Simulation summary

CsRb3P2F10 (Pmm2) by PET-MAD-S 1.6 (machine-learned potential) (remark: without LO-TO splitting) -> maximum zone-center phonon frequency (no LO-TO splitting) 703 cm^-1
LaIrGa2 (Cmcm) by HISS -> calculated E_g 0.00 eV
Cd3Zn5Te8 (R3m), under 3 GPa by DFT-PBEsol -> volume 28.6 A^3/atom
Cu2B2S3Se (Pc), under uniaxial strain of +3% in the [100] direction, other dimensions fixed by DFT (r2SCAN) -> average distance from each atom to its closest neighbor 2.053 Å, smallest first-neighbour distance of sulfur 1.948 Å, longest S–neighbour distance in the first coordination sphere 1.997 Å
Fe7InAl4 (P-3m1) by DFT (r2SCAN) -> net spin moment 1.43 μB per atom
Sc3Au2Zn2Sn2 (Cm) by DFT (r2SCAN) -> volume 19.7 A^3/atom
Hg2Zn2S3Se (R3m) by DFT (r2SCAN) -> volume 23.5 A^3/atom
Pt2Ga5 (R-3m) by r²SCAN+rVV10 -> volume 17.5 A^3/atom
CsMnFeO6 (P-31m), on the lattice of CsMnOsO6 by DFT (r2SCAN) -> electronic density of states near the Fermi level (within about 0.4 eV) 0.437 states/eV per atom, degree of spin polarisation around E_F 82.07 %, max. atomic spin moment m_s 2.718 Bohr magnetons
Y3SiN (Cmcm), +1% biaxial strain in (001), no Poisson relaxation by DFT (r2SCAN) -> electronic density of states near the Fermi level (within about 0.2 eV) 0.804 states/eV per atom, energy relative to the unstrained structure 2.497 meV atom⁻¹, mean in-plane normal stress in the tension-positive convention 1.964 GPa
GaS (R-3m), under uniaxial strain of +2.4% in the [11-20] direction, other dimensions fixed by HSE06+D3 -> calculated E_g 2.38 eV [measured: GaS (3-layer polytype, R-3m): band gap 2.55 eV (film, room-temperature photoluminescence)]
MgTi3Ni4 (R-3m) by DFT (r2SCAN) -> electronic density of states near the Fermi level (within about 0.2 eV) 0.844 states/eV per atom, Hill shear modulus 55.89 GPa, Young's modulus (Voigt–Reuss–Hill average) 148.6 GPa, stiffness matrix element C11 232.0 GPa, stiffness matrix element C12 122.2 GPa, stiffness matrix element C13 101.2 GPa